DFT results

compound; space group; case; method; net magnetization [μB/atom]; experiment
Cs5Co2FeO6; I-42d; -; PBE+U; 0.07; -
cubic Fe3Si; Pm-3m; -; GGA-PBEsol; 1.54; Fe3Si (Fm-3m): saturation moment per atom = 1.2 μB (saturation magnetization)
monoclinic AlNiLi2O4; C2/m; +1.5% biaxial (001) strain at constant perpendicular cell length; GGA-PBE; 0.12; -
FePt5; P-3m1; -; r²SCAN; 0.77; -
cubic Al3Cr; Pm-3m; -; GGA-PBE; 0.65; -
TiCrMn; Amm2; -; GGA-PBE; 0.00; -
Sr3CdIrO6; R-3c; -; GGA-PBE; 0.09; -
hexagonal TiY3O6; P-62m; biaxially strained by +2% in the (0001) plane; WC; 0.07; -
trigonal Ni2Co4FeMn; P3m1; +2% biaxial (0001) strain at constant perpendicular cell length; WC; 1.11; -
hexagonal VHfS4; P-6m2; ferromagnetic order; vdW-DF-C09; 0.10; -
cubic HfCoF6; Fm-3m; -; HSE; 0.38; -
Sn2HfRuO6; P4/mmm; -; HSE; 0.20; -